Computed values

Compound & Space group & System & Theory & Remark & Result & observed \\
\hline
Hf$_2$ZrVTe$_8$ & #164 & - & PBE+D3(BJ) & - & density 7.721 g/cm³; mean distance to the nearest neighbour 2.831 Å; lattice constant a 3.826 Å; lattice constant c 25.79 Å; mean distance from the Te site to its 3 nearest neighbours 2.832 Å & - \\
RuCoAl$_2$ & #123 & (001) in-plane biaxial strain of -1.6% & SevenNet-l3i5 (machine-learned potential) & - & lowest optical phonon at the zone centre (negative if imaginary) 141.8 cm⁻¹ & - \\
Sc4InN5 & R-3m & - & r2SCAN & without LO-TO splitting & highest zone-center phonon frequency 660 cm⁻¹ & - \\
BaSrIn$_4$Bi$_4$ & #164 & - & PBE & - & formation energy -0.37 eV per atom & - \\
β-bismuth ferrite & - & - & PBE & - & calculated band gap 0.00 eV & - \\
PbSnO$_2$ & #99 & - & rev-vdW-DF2 & - & lowest optical phonon at the zone centre (negative if imaginary) 97.71 cm⁻¹ & - \\
WMo3S8 & P-6m2 & +1% biaxial strain in the (0001) plane & PBE+D3(BJ) & - & mean electron effective mass 0.64 electron masses & - \\
tetradymite-type Sb$_2$SeTe$_2$ & - & (0001) in-plane biaxial strain of +2% & SevenNet-l3i5+D3(BJ) (machine-learned potential) & - & energy relative to the unstrained cell 3.791 meV/atom; mean in-plane stress, positive in tension 1.012 GPa & - \\
V & Im-3m & +1.5% biaxial strain in the (110) plane & PET-MAD-S 1.6 (machine-learned potential) & - & volume 13.6 Å³ per atom & unstrained V (Im-3m): volume = 13.72 Å³/atom (diffraction) \\
Ag8SnSe6 & Pmn21 & +1.5% biaxial strain in the (001) plane & PBE & - & lattice constant a 8.225 Å; lattice constant b 8.046 Å; lattice constant c 11.00 Å; density 6.642 g/cm³; mean distance to the nearest neighbour 2.612 Å; shortest distance from Se to its first shell of neighbours 2.557 Å & Ag8SnSe6 (β', Pmn21): a = 11.07 Å (298 K, on the paper's own axes); unstrained Ag8SnSe6 (Pmn21): density = 7.12 g/cm³ (theoretical density from X-ray cell) \\
GaAl$_2$N$_2$P & #4 & uniaxial [100] strain of +3% & PBE & - & longest distance from P to its first shell of neighbours 2.376 Å; mean transverse strain -0.767 % & - \\
Ta$_4$OsFe$_2$Ir & #166 & - & r2SCAN & - & formation energy -0.27 eV per atom & - \\
Ag$_2$ZnSnS$_4$ (silver zinc tin sulfide) & #121 & shear strain of +5.4% between the [110] and [001] directions & SevenNet-l3i5+D3(BJ) (machine-learned potential) & - & lowest optical phonon at the zone centre (negative if imaginary) 44.01 cm⁻¹ & - \\
L10 FePt & P4/mmm & - & SevenNet-0 (machine-learned potential) & - & formation energy -0.23 eV per atom & formation enthalpy = -45.9 kJ/mol (give or take 0.02) \\
tetragonal germanium dioxide & - & - & GW (G0W0@PBE) & - & calculated band gap 2.74 eV & band gap = 4.68 eV (rutile) \\
Al$_4$TeSe$_2$S & #156 & - & SevenNet-0+D3(BJ) (machine-learned potential) & - & formation energy -0.60 eV per atom & - \\
In$_4$Cl$_3$Br & #123 & - & HSEsol & - & calculated band gap 1.32 eV & - \\
TiSi$_2$O$_6$ & #21 & - & PBEsol & - & formation energy -2.91 eV per atom & - \\
simple cubic antimony & - & pressurized to 3 GPa & WC & - & volume 27.7 Å³ per atom & Sb (Pm-3m) at ambient pressure: volume = 31.55 Å³/atom (diffraction) \\
GeSi$_3$ & #31 & (010) in-plane biaxial strain of +1.5% & PBEsol & without LO-TO splitting & highest zone-center phonon frequency 483 cm⁻¹ & Si0.75Ge0.25 (diamond-type random alloy, Fd-3m): highest zone-centre phonon = 502 cm⁻¹ (film, 300 K, Raman scattering) \\
luzonite-type Ga$_3$AlAs$_4$ & - & (001) in-plane biaxial strain of +2.4% & mBJ & - & calculated band gap 1.40 eV & Ga0.75Al0.25As (alloy, F-43m): band gap = 1.81 eV (film, 300 K, direct, reflectivity) \\
Ga$_2$TeSe & #160 & (0001) in-plane biaxial strain of -1.5% & MACE-MPA-0+D3(BJ) (machine-learned potential) & - & volume 26.4 Å³ per atom & - \\
In$_3$GaSe$_4$ & #121 & (001) in-plane biaxial strain of +1% & r2SCAN & - & lowest optical phonon at the zone centre (negative if imaginary) -42.68 cm⁻¹ & - \\
hydrophilite (calcium chloride) & - & - & PBEsol & - & elastic Debye temperature 258.4 K & - \\